DFT results

r2SCAN meta-GGA run on Li2AgAuO4 in P42/mnm finished: magnetic moment = 0.00 μB/atom
r2SCAN meta-GGA run on orthorhombic YNiB4 in Cmmm finished: volume = 9.6 Å³/atom
r2SCAN+rVV10 run on cubic TlCuS in P213 finished: magnetic moment = 0.00 μB/atom
DFT (PBE) run on tetragonal BeB2CN4 in I-4 finished: formation energy = -0.72 eV/atom
r2SCAN+rVV10 run on monoclinic RbBe2CN3 in C2 finished: magnetic moment = 0.00 μB/atom
r2SCAN+rVV10 run on tetragonal SrThZn4Si4 in P4/mmm finished: shear modulus = 35 GPa, Young's modulus = 92 GPa
r2SCAN+U run on Ac2MnMoO6 in P-1 finished: magnetic moment = 0.00 μB/atom
derived from diffusion Monte Carlo on cohesion (with LDA's fixed nodes, against r2SCAN+rVV10) run on orthorhombic ClF3 in Imm2 finished: lowering of the cohesive energy by diffusion Monte Carlo = 0.26 eV per atom
r2SCAN meta-GGA run on tetragonal LiRu4ZnP4 in P4/mmm finished: formation energy = -0.61 eV/atom
RPBE run on LiLaO2 in P21/c, compare: mixture finished: volume in RPBE = 13.72 Å³ per atom, formation energy in RPBE = -2.655 eV per atom
r2SCAN meta-GGA run on Ba2La2Cu4O9 in Amm2 finished: formation energy = -2.13 eV/atom
r2SCANh run on tetragonal SrPbTi2O6 in P4mm finished: volume = 12.2 Å³/atom
HSE06 hybrid DFT run on orthorhombic BaAgO2(NO3) in C2221 finished: computed least direct gap = 3.21 eV
r2SCAN meta-GGA run on monoclinic BiCd4O(BO3)3 in Cm finished: formation energy = -1.87 eV/atom
HSE06 hybrid DFT run on ThHf2Te6 in P-31m finished: computed band gap = 0.89 eV
r2SCAN meta-GGA run on monoclinic RbFeO(SO4) in P21 finished: largest atomic moment = 3.50 μB, magnetisation = 0.00 T, lead of parallel spins over the best other order = -356 meV per magnetic atom
HSE06 hybrid DFT run on tetradymite-type Bi2Te2Se in R-3m finished: computed least direct gap = 0.71 eV [expt.: band gap = 0.3 eV (kawazulite, rhombohedral tetradymite-type, single crystal, 295 K, infrared reflectance with Kramers-Kronig analysis)]
r2SCAN+rVV10 run on Rb2Tl2Al3F13 in P21/m finished: formation energy = -3.38 eV/atom
DFT (PBE) run on tetragonal Ag2PdO4 in P42/mmc, nonmagnetic calculation finished: volume = 13.5 Å³/atom
r2SCAN meta-GGA run on trigonal In2WO4 in P-3m1 finished: formation energy = -1.65 eV/atom
r2SCAN meta-GGA run on hexagonal LiVO2 in P63/mmc finished: magnetic moment = 0.00 μB/atom
r2SCAN meta-GGA run on rhombohedral Na2Au3Sb2 in R-3m finished: formation energy = -0.24 eV/atom
r2SCAN meta-GGA run on Cs3ReO5 in Cmcm finished: magnetic moment = 0.00 μB/atom
r2SCAN meta-GGA run on cubic SmTl3 in Pm-3m finished: volume = 27.0 Å³/atom [expt.: volume = 26.16 Å³/atom (diffraction)]